DFT results

ordered W0.75Mo0.25S2 in Imm2, orthorhombic, at 4 GPa by rev-vdW-DF2 -> calculated band gap 0.67 eV; vs experiment: W0.75Mo0.25S2 (alloy, P63/mmc): band gap = 2.27 eV (1 layer, 300 K, scanning tunnelling spectroscopy)
Mg3 Se2 Sn1 Te2 in R3m, rhombohedral, ε_biax = -1.2% in the (11-20) plane by r²SCAN -> average electron effective mass 0.25 m0
Ba2 Ga2 Mn1 O6 in R-3m, rhombohedral by HSE06 -> total magnetic moment per atom 0.27 Bohr magnetons per atom
ordered Sn0.25Ge0.75S in Pmmm, orthorhombic by HSE06 (remark: doubtful: it includes the strain energy of another functional's geometry) -> formation energy -0.14 eV atom⁻¹
CdSnAs2 in Ama2 by WC -> electronic density of states near the Fermi level (within about 0.4 eV) 0.136 states/eV per atom
Cu2 In5 in C2/m, monoclinic by HSE06 -> formation energy 0.07 eV atom⁻¹
Al3 As2 In3 P4 in P3m1, trigonal, ε_biax = +1% in the (0001) plane by DD-r2SCANH -> calculated minimum direct band gap 1.929 eV
Al8 Cu3 Ru1 in C222, orthorhombic by r²SCAN -> cell length a 4.901 Å, b lattice parameter 8.438 Å, c-axis lattice parameter 8.543 Å, ρ 4.771 g cm⁻³, mean distance to the closest neighbouring atom 2.514 Å, shortest center-to-vertex distance in the Cu coordination polyhedron 2.451 Å
Fe1 Ir2 Zn1 in P4/mmm, tetragonal by MACE-MPA-0 (machine-learned potential) (remark: not the ground state) -> lowest zone-center optical phonon frequency (negative if imaginary) 77.61 cm^-1
Mn4 P3 in C2/m, monoclinic by PBEsol -> total magnetic moment per atom 0.77 Bohr magnetons per atom
Ne in Fm-3m by MS2 -> average electron effective mass 0.76 m0; vs experiment: Ne (solid, Fm-3m): electron mass = 0.5 m_e (from Wannier series of Xe impurity, impurity exciton spectra)
ordered Ga0.25Al0.75Sb0.25As0.75 in P3m1, trigonal by HSE06 -> calculated band gap 0.70 eV
Hg1 Na2 S3 Se1 Si1 in Cm, monoclinic by r²SCAN -> calculated minimum direct band gap 1.956 eV
Cl1 Mg1 O6 Tl1 in P312, trigonal by PBEsol (remark: doubtful: two programs disagree under PBEsol) -> mean atomic volume 11.0 A^3/atom
Ba2Ag2HfS5 in C2/m by DD-RSH-CAM+SOC -> calculated minimum direct band gap 1.980 eV
Au1 V1 in P4/mmm, tetragonal, uniaxial ε_[001] = +3%, ε⊥ = 0 by rSCAN -> electronic density of states near the Fermi level (within about 0.2 eV) 1.202 states/eV per atom, average electron speed at the Fermi level 3.531 10⁵ m/s
Ba2 Co3 La1 O7 in P1, triclinic by PBE+U -> formation energy -2.33 eV atom⁻¹
VZnCd2 in P4/mmm by r²SCAN -> R(589 nm) 42.03 %, n(589 nm) 3.228, imaginary part of the refractive index at 589 nm 2.097, n(193 nm) 0.637, imaginary part of the refractive index at 193 nm 2.435
As1 Br1 Se1 in P3m1, trigonal by HSE06+D3 -> mean atomic volume 26.1 A^3/atom
Ir2 Pt7 in P-31m, trigonal by MS-PBEl (remark: doubtful: it includes the strain energy of another functional's geometry) -> formation energy 0.05 eV atom⁻¹
Ca1 La2 O6 Zr1 in R3, rhombohedral by GAM -> formation energy -2.98 eV atom⁻¹
Fe1 Mn1 Pb2 in P4/mmm, tetragonal by PBEsol -> formation energy 0.63 eV atom⁻¹
AuGaSe2 in P-4m2, on the lattice of AgGaSe2 by r2SCAN0 -> calculated band gap 0.82 eV
Mg2 Se4 Si1 in P-3m1, trigonal by r²SCAN -> mean atomic volume 23.3 A^3/atom
ordered Al0.25In0.25Ga0.5P0.25Sb0.75 in P1, triclinic, 50% unlike-species pairs, P1 ordering by PBEsol -> mean atomic volume 27.9 A^3/atom
N2 Ti1 V1 in R-3m, rhombohedral, uniaxial [11-20] strain of -2.4% by r²SCAN -> mean atomic volume 9.0 A^3/atom
ZrGa2-type TiAl2, ε_biax = +0.75% in the (100) plane by HSE06 -> mean atomic volume 15.8 A^3/atom; vs experiment: unstrained TiAl2 (Cmmm): volume = 16.09 Å³/atom (diffraction)
C1 Cl2 Lu2 in R-3m, rhombohedral, uniaxial [1-100] strain of +2% by r2SCAN+D3(BJ) -> strain energy Es 3.439 meV atom⁻¹, σ (uniaxial, tension positive) 3.050 GPa
Cs1 K2 O2 Rh1 in I4/mmm, tetragonal by PET-OMat-S+D3(BJ) (machine-learned potential) -> mean atomic volume 23.4 A^3/atom
Ba1 Co2 O5 Y1 in P4/mmm, tetragonal, ferromagnetic configuration by r²SCAN -> cell length a 3.889 Å, c-axis lattice parameter 7.347 Å, ρ 6.339 g cm⁻³, mean distance to the closest neighbouring atom 2.079 Å; vs experiment: Ba1 Co2 O5 Y1 (P4/mmm): a = 3.891, c = 7.499 Å (diffraction)
Co3 Ge1 Os2 in P-3m1, trigonal by LDA (remark: doubtful) -> magnetocrystalline anisotropy energy (positive for an easy axis) -0.020 meV atom⁻¹, magnetocrystalline anisotropy energy density (positive for an easy axis) -0.263 MJ/m³, mL (most magnetic element) 0.004 μB
La1 Mn1 Sb2 in P4/nmm, tetragonal by r²SCAN -> total magnetic moment per atom 0.00 Bohr magnetons per atom